Calculated properties

* O3-NaTiO2 [R-3m, rhombohedral]: PBEsol elastic Debye temperature 699.0 K
* tetragonal InAlP2 [P-4m2, tetragonal], -1.6% axial strain in the [110] direction: GFN1-xTB (tight binding) energy relative to the unstrained cell 1.057 meV/atom, uniaxial stress, positive in tension -0.880 GPa
* TiP-type zirconium monoarsenide, under 16 GPa pressure: PBEsol density of states within about 0.2 eV of the Fermi level 0.254 states/eV per atom
* nitratine (NaNO3) [R-3c]: LDA calculated smallest direct gap 3.347 eV
* hcp zinc [P63/mmc, hexagonal]: PBE volume 15.1 Å³ per atom [experiment: volume = 15.21 Å³/atom (diffraction)]
* tetragonal lithium cyanamide [I4/mmm, tetragonal], biaxially strained by +3% in the (001) plane: PBEsol calculated smallest direct gap 3.576 eV
* α′-Ag3In: r²SCAN+D3(BJ) (remark: doubtful) density of states within about 0.2 eV of the Fermi level 0.284 states/eV per atom
* rocksalt scandium nitride, under 3 GPa pressure: PET-OMAD-S (machine-learned potential) shear modulus (Hill average) 170.6 GPa, Young's modulus (Hill average) 400.2 GPa, elastic constant C11 436.8 GPa, elastic constant C12 87.12 GPa, elastic constant C44 167.9 GPa, Poisson's ratio (Hill average) 0.173
* zincblende silver bromide: rSCAN volume 30.6 Å³ per atom [experiment: AgBr (Fm-3m): volume = 24.04 Å³/atom (diffraction)]
* rocksalt titanium carbide [Fm-3m, cubic], under 9 GPa pressure: LDA (remark: without LO-TO splitting) top optical phonon 584 cm⁻¹
* hexagonal SiGe [P-6m2, hexagonal], biaxially strained by -1.2% in the (10-10) plane: GFN1-xTB (tight binding) energy relative to the unstrained cell 3.177 meV/atom, mean in-plane stress, positive in tension -1.827 GPa
* wurtzite zinc telluride, +1.6% axial strain in the [0001] direction: HSE06 calculated smallest direct gap 2.203 eV [experiment: ZnTe (P63mc): band gap = 2.3 eV (nanostructure, micro-photoluminescence of single nanowires at room temperature)]